{"formula": "trigonal GaN3Sc2", "sg": "P-3m1, No. 164", "xc": "r²SCAN", "mean atomic volume [Å³ per atom]": 10.7}
{"formula": "Li3VO4", "sg": "Pmn21", "expt.": "volume = 10.65 Å³/atom (diffraction)", "xc": "GGA-PBEsol", "mean atomic volume [Å³ per atom]": 10.5}